First-principles data

tetragonal lead monoxide, nanosheet, 1L nanosheet | PBE | electron affinity 1.96 eV
Ga₃PAsSb(11-20) surface in P3m1, film 8.1 angstroms in thickness | PBE | electron affinity 3.85 eV
YCN(010) surface in C2/m, film 5.6 angstroms in thickness | HSE06 | electron affinity 1.95 eV
AlSb in F-43m, (110) surface, 10.9 Å film | PBE+D3 | electron affinity 4.18 eV; vs experiment: electron affinity 3.65 eV (single crystal, (110) face, photoelectric threshold minus gap)
wurtzite cadmium(II) sulfide(10-10) surface in P6₃mc, film 18.2 angstroms in thickness | SCAN | electron affinity 4.63 eV; vs experiment: CdS (P63mc): electron affinity 4.8 eV (single crystal, photoemission)
SnS in Pnma, (010) surface, 6.0 Å film | HSE06 | electron affinity 4.11 eV; vs experiment: SnS (Pnma): electron affinity 3.65 eV (single crystal, 300 K, XPS and IPES)
AlB3N4, sheet | PBE+D3 | electron affinity 1.34 eV
MoSeTe, nanosheet | r2SCAN (remark: doubtful) | electron affinity 4.40 eV
Sc₂CS(11-20) surface in P3m1, film 5.7 angstroms in thickness | HSE03 | electron affinity 2.20 eV
GeO₂ (germanium oxide), (101) thin film, slab thickness of about 7 Å | LDA | electron affinity 6.68 eV
Ge₃H, nanosheet, F-terminated in place of the outermost H | PBEsol | electron affinity 6.87 eV
2H-barium manganite(11-20) surface in P6₃/mmc, film 5.8 angstroms in thickness | PBE (remark: not the ground state) | electron affinity 3.71 eV
Hf₃S₄Se₂ in C2/m, nanosheet, 1L nanosheet | HSE06@PBE | electron affinity 4.71 eV
AlBN₂(11-20) surface in P3m1, film 5.7 angstroms in thickness | PBE | electron affinity 2.75 eV
rubidium sodium titanium fluoride RbNaTiF₆ in F-43m, (110) slab, film 9.0 angstroms in thickness | PBE | electron affinity 4.07 eV
ferroelectric orthorhombic zirconium oxide(100) surface, film 10.6 angstroms in thickness | revPBE | electron affinity 2.94 eV; vs experiment: ZrO2 (phase not stated): electron affinity 2.4 eV